Computed values

[PBEsol] iron cobalt oxide (Fe3Co3O8) (R-3m): density of states within about 0.4 eV of the Fermi level = 0.843 states/eV per atom, spin polarisation near the Fermi level = -12.12 %, largest spin moment on one atom = 3.066 μB
[MACE-MPA-0+D3(BJ) (machine-learned potential)] scandium aluminate (R32) (remark: without LO-TO splitting): highest zone-center phonon = 673 cm-1
[r²SCAN] lead ruthenium oxide (PbRuO3) (Pm-3m): magnetic moment = 0.4 μB/atom
[PBE0@PBE] mercury zinc telluride (Hg2ZnTe3) (C2): calculated band gap = 1.5 eV
[RPBE] ZrN (P63/mmc), -3% uniaxial strain along [1-100]: density of states within about 0.2 eV of the Fermi level = 0.288 states/eV per atom, energy relative to the unstrained cell = 14.88 meV/atom, uniaxial stress, positive in tension = -12.77 GPa
[HSE06@PBE] ferroelectric LN, initial space group Cc: calculated smallest direct gap = 5.516 eV [experimental value: smallest direct gap = 3.9 eV (single crystal, 298 K, direct transition)]
[PET-OMAD-S (machine-learned potential)] Ge7C (C2/m): formation energy = 0.2 eV/atom
[LAK] cadmium bismuth tantalum oxide (Cd2BiTaO6) (R-3), -3% equibiaxial strain in (0001), other strain components zero: electron effective mass = 0.48 m_e
[MACE-MPA-0 (machine-learned potential)] yttrium orthoaluminate (R32) (remark: without LO-TO splitting): highest zone-center phonon = 676 cm-1
[r²SCAN] Ta2W3Ge2Si8 (Fmm2), +3% biaxial strain in the (001) plane: density of states within about 0.4 eV of the Fermi level = 0.243 states/eV per atom, energy relative to the unstrained cell = 34.22 meV/atom, mean in-plane stress, positive in tension = 12.24 GPa
[MACE-MPA-0 (machine-learned potential)] scandium indium nitride (Sc4InN5) (I4/m): elastic constant C44 = 151.9 GPa, Poisson's ratio (Hill average) = 0.198, longitudinal speed of sound in a polycrystal = 8.448 km/s, transverse speed of sound in a polycrystal = 5.184 km/s, elastic Debye temperature = 750.4 K
[PET-OMAD-S (machine-learned potential)] rubidium tungsten chloride (Rb2WCl6) (Fm-3m): volume = 27 Å³/atom [experimental value: volume = 27.42 Å³/atom (293 K, diffraction)]
[r²SCAN] intermetallic AuIn4 (Ccce): volume = 25 Å³/atom
[PBE] tungsten molybdenum oxide (W2MoO9) (P-3m1), (0001) in-plane biaxial strain of +1.2%: strain normal to the (0001) plane = -1.378 %
[optB88-vdW] MoSTe (R3m): calculated smallest direct gap = 1.321 eV
[PBEsol] GeSb2SeTe3, ultrathin sheet, in-plane εxx = εyy = -0.5% (remark: doubtful): electron affinity = 4.4 eV
[PBEsol] lanthanum niobate (P-4m2): hole mass (harmonic mean over directions) = 8.345 m_e
[PBEsol] In4N3As (Amm2): density of states within about 0.2 eV of the Fermi level = 0.125 states/eV per atom
[MACE-MPA-0 (machine-learned potential)] GaInAsBi (P3m1), in the GaInAsSb lattice: lowest optical phonon at the zone centre (negative if imaginary) = 31.43 cm⁻¹
[GW (G0W0@PBE)] Hg3S2Te (C2), +3.6% biaxial strain in the (100) plane: calculated band gap = 1.3 eV
[PBE+D3] antimony(III,V) oxide (P42/mnm): formation energy = -1.3 eV/atom [experimental value: Sb2O4 (phase not stated): formation enthalpy = -213 kcal/mol, or -1.539 eV/atom (298 K)]
[PBEsol+D3(BJ)] Cd4STe3 (P-4m2): calculated band gap = 0.4 eV
[PBE+U] lithium manganese bismuth oxide (Li2Mn2BiO6) (C2/m): formation energy = -1.9 eV/atom
[EAM (force field)] Fe3Co (R-3m): volume = 12 Å³/atom